Simulation summary

At the PBE level, orthorhombic ordered PbS$_{0.5}$Se$_{0.5}$ (Pmm2) shows a m$_e$* of 0.13 m_0. According to HSE03, trigonal ordered Mg$_{0.375}$Zn$_{0.625}$O (P3m1) (P3m1 order with 25% unlike pairs) has a calculated band-gap energy of 2.79 eV. According to PET-OMat-S+D3(BJ) (machine-learned potential), zinc blende gallium(III) antimonide (F$\bar{4}$3m) (remark: without LO-TO splitting) has a highest optical phonon frequency at Γ of 222 1/cm. When it is measured, the highest zone-centre phonon is 225.6 cm⁻¹ (zinc blende, Raman scattering). According to PBE, a sheet of Hg2MoO4 has an EA of 4.66 eV. According to PBEsol, monoclinic ordered AlAs$_{0.75}$Sb$_{0.25}$ (Cm) has a smallest first-neighbour distance of arsenic of 2.442 Å and a first-shell As bond distance (max.) of 2.499 Å. According to PET-MAD-S 1.6+D3(BJ) (machine-learned potential), HfPtS4 (P2/m) has a lowest q = 0 optical phonon frequency ν$_{opt}$ (minus sign if imaginary) of -27.59 1/cm. At the PET-OMat-S (machine-learned potential) level, monoclinic Ta$_2$NbCN$_2$ (Cm) (Cm order with 67% unlike pairs) shows a bulk modulus of 285 GPa. According to LDA, orthorhombic IrCu$_3$ (Cmmm) (at 4 GPa) has a V/N of 11.9 Å3/atom. At the r²SCAN level, a sheet of carbon (+1.6% biaxial strain in its plane) (remark: without LO-TO splitting) shows a highest optical phonon frequency at Γ of 1505 1/cm. At the PBE level, α-MnTe (P63/mmc) (+0.8% biaxial strain in the (0001) plane) shows a maximum spin magnetic moment on a single atom of 4.002 Bohr magnetons, an E$_{strained}$ − E$_{unstrained}$ of 0.642 meV/atom and an average in-plane stress (tensile positive) of 0.602 GPa. Experimentally, unstrained MnTe (NiAs type, P63/mmc) has an ordered moment of 5 μB (for Mn). According to LDA, Ta2CrC2 (R-3m) (spins alternating (0001) planes) has a net spin moment of 0.00 μB per atom. At the HSE03 level, tetragonal Ba$_2$SnTiO$_6$ (P4mm) (+4.5% shear strain between [001] and [100]) shows a calculated lowest direct bandgap of 4.336 eV. At the revTPSS level, zinc blende indium monoantimonide shows a formation energy from the elements of -0.04 eV/atom. In the lab, InSb (F-43m) shows a formation enthalpy of -7.44 kcal/mol (298 K). According to rigid-ion Morse (force field), orthorhombic Ba$_2$SrTi$_3$O$_9$ (Pmm2) (-2.4% uniaxial strain along [001]) (remark: doubtful) has a V/N of 12.5 Å3/atom. At the r²SCAN level, h-YFO (P6$_3$/mmc) (+3% biaxial strain in the (0001) plane) (remark: not the ground state) shows a (0001) out-of-plane strain of -3.642 %. At the PBE+D3(BJ) level, MoTiS4 (P-3m1) (+3% biaxial strain in the (0001) plane) shows a (0001) out-of-plane strain of -1.252 %. According to HSEsol, kesterite-type Cu$_2$HgSnS$_4$ has a calculated band-gap energy of 0.47 eV. Experimentally, Cu2HgSnS4 (I-42m) has a band gap of 0.83 eV (powder, UV/Vis/NIR diffuse reflectance). According to PBEsol, monoclinic Pt$_3$NiGeSi$_3$ (Pm) (+1.5% shear strain between [001] and [010]) has an average nearest-neighbor distance of 2.377 Å, a smallest first-neighbour distance of platinum of 2.345 Å and a first-shell Pt bond distance (max.) of 2.960 Å. According to GW (G0W0@PBE), orthorhombic InAlAsP (Pmm2) (+1% uniaxial strain along [100]) has a calculated lowest direct bandgap of 1.528 eV. According to r²SCAN, tetragonal Sr$_3$HfTiO$_7$ (I4mm) (+1.2% biaxial strain in the (001) plane) has a V/N of 14.1 Å3/atom. According to GW (G0W0@PBE), trigonal InBN$_2$ (P3m1) has a calculated band-gap energy of 1.56 eV. According to PBE, a sheet of Ge2SSe has a hole conductivity effective mass (directional harmonic mean) of 0.164 m_0. At the SevenNet-0 (machine-learned potential) level, orthorhombic Ta$_2$S$_5$ (Cmmm) shows a formation energy from the elements of -0.72 eV/atom. At the rev-vdW-DF2 level, ReSSe (R3m) shows a lowest q = 0 optical phonon frequency ν$_{opt}$ (minus sign if imaginary) of 156.3 1/cm. According to PET-OMat-S (machine-learned potential), monoclinic ordered PdGe$_{0.125}$Si$_{0.875}$ (Pm) has a lowest q = 0 optical phonon frequency ν$_{opt}$ (minus sign if imaginary) of 65.42 1/cm. According to PBEsol, TiSiC2 (P3m1) (+1% biaxial strain in the (0001) plane) has a (0001) out-of-plane strain of -0.631 %. According to PBEsol, trigonal Pb$_2$SnZr$_3$O$_9$ (P$\bar{3}$m1) has a lowest q = 0 optical phonon frequency ν$_{opt}$ (minus sign if imaginary) of -150.5 1/cm. According to PBE, wurtzite zinc(II) sulfide (P6$_3$mc) (+1% biaxial strain in the (0001) plane) has a lattice parameter along the a axis of 3.885 Å, a unit cell dimension c of 6.272 Å, a density of 3.948 g/cm3, an average nearest-neighbor distance of 2.366 Å, a smallest first-neighbour distance of zinc of 2.366 Å and a first-shell Zn bond distance (max.) of 2.371 Å. As measured, unstrained ZnS (wurtzite 2H, P63mc) has a density of 4.09 g/cm³ (X-ray density). As measured, unstrained ZnS (wurtzite, P63mc) has a = 3.84, c = 6.28 Å. At the PBEsol level, TiFe (Pm-3m) shows a Fermi-surface average of v$_F$ of 4.230 10⁵ m/s, a Hill shear modulus of 101.9 GPa, a Young's modulus (Voigt–Reuss–Hill average) of 263.4 GPa, a stiffness matrix element C11 of 417.6 GPa, a stiffness matrix element C12 of 107.8 GPa and a stiffness matrix element C44 of 76.54 GPa. When it is measured, the C11 is 310 GPa (B2 (CsCl type), ultrasonic resonance and velocity), the C12 is 86 GPa (B2 (CsCl type), ultrasonic resonance and velocity) and the C44 is 74.9 GPa (B2 (CsCl type), ultrasonic resonance and velocity). According to r²SCAN, hexagonal ThCu$_2$H$_2$ (P6/mmm) has a lowest q = 0 optical phonon frequency ν$_{opt}$ (minus sign if imaginary) of -106.5 1/cm. According to PBE+D3(BJ), rhombohedral niobium(IV) selenide (R3m) (at 8 GPa) has a lattice parameter along the a axis of 3.322 Å, a unit cell dimension c of 17.67 Å, a density of 7.398 g/cm3, an average nearest-neighbor distance of 2.557 Å and an average distance from the Se site to its 3 nearest neighbors of 2.558 Å. In the lab, NbSe2 (3R, R3m) at ambient pressure shows a = 3.459 Å. In the lab, NbSe2 (hexagonal, P63/mmc) at ambient pressure shows a density of 6.3 g/cm³ (298 K). According to SevenNet-0 (machine-learned potential), orthorhombic InGa$_3$As$_2$Sb$_2$ (Cmm2) (+2% biaxial strain in the (001) plane, other dimensions held) (remark: without LO-TO splitting) has a highest optical phonon frequency at Γ of 188 1/cm.